With rev-vdW-DF2, we obtain for La2GeI2 [R-3m] an average volume per atom of 37.1 Å3/atom. When La2GeI2 (R-3m) is measured, the volume is 37.51 Å³/atom (diffraction).